First-principles data

Calculations on fcc gold with r2SCAN+rVV10 yield a volume of 17.4 Å³ per atom. Experiment gives it a volume of 16.88 Å³/atom (293 K, diffraction).
With DFT (LDA), we obtain for NbSnS4 [P-6m2] an elastic constant C33 of 66.38 GPa and an elastic constant C44 of 1.50 GPa.
With SCAN, we obtain for Pb$_2$ZrO$_6$ [#21] a theoretical smallest direct gap of 1.766 eV.
Calculations on GeSc2Se2Te2 [I-4m2] (at 3 GPa) with DFT-PBE yield a theoretical band gap of 0.00 eV.
Calculations on CdSnO3 [R32] with MACE-MPA-0 (machine-learned potential) yield a shear modulus (Hill average) of 47.29 GPa, a Young's modulus (Hill average) of 127.3 GPa, an elastic constant C11 of 225.1 GPa, an elastic constant C12 of 132.7 GPa, an elastic constant C13 of 90.09 GPa and an elastic constant C33 of 186.4 GPa.
Calculations on WS2 [P63/mmc] (-1.5% uniaxial strain along [1-100]) with DFT-PBE yield a hole mass (harmonic mean over directions) of 0.641 m_e. As measured, WS2 (single layer, P63/mmc) has a hole mass of 0.4 m_e (monolayer, film, 110 K, ARPES).
With rSCAN, we obtain for InAlO3 [P63/mmc] an electron effective mass of 0.29 electron masses.
Calculations on Cr$_2$CN [#187] with RPBE yield a theoretical band gap of 0.00 eV.
With DFT-r2SCAN, we obtain for WTaCN [#160] a volume of 10.9 Å³ per atom.
Calculations on CsCl-type ruthenium monosilicide [#221] (+3.6% shear, axes [001] and [110]) with DFT-PBE yield a theoretical band gap of 0.00 eV. As measured, unstrained RuSi (P213) has a band gap of 0.26 eV (electrical transport).
With PBE+D3(BJ), we obtain for Cu$_3$TeS$_3$Cl [#160] ((10$\bar{1}$0)-plane biaxial strain: -0.8%) an electron effective mass of 0.35 electron masses.
With DFT-PBEsol, we obtain for TiHfMgO$_5$ [#38] (-1.2% [001] uniaxial strain) a hole mass (harmonic mean over directions) of 2.901 m_e, an energy relative to the unstrained cell of 1.194 meV/atom and a uniaxial stress, positive in tension of -2.414 GPa.
Calculations on VS2 [Pbcn] with DFT-PBEsol yield a volume of 15.7 Å³ per atom.
With SevenNet-l3i5 (machine-learned potential), we obtain for Cu$_2$Li$_2$NCl [#71] ((010)-plane biaxial strain: +0.5%) an energy relative to the unstrained cell of 0.163 meV/atom and a mean in-plane stress, positive in tension of 0.325 GPa.
With rVV10, we obtain for Ge$_4$SSe$_3$ [#6] (+1.2% [100] uniaxial strain) an energy relative to the unstrained cell of 0.201 meV/atom and a uniaxial stress, positive in tension of 0.216 GPa.
With DFT (LDA), we obtain for GaCuSeTe [#24] ((001)-plane biaxial strain: +2%) an energy relative to the unstrained cell of 4.750 meV/atom and a mean in-plane stress, positive in tension of 1.597 GPa.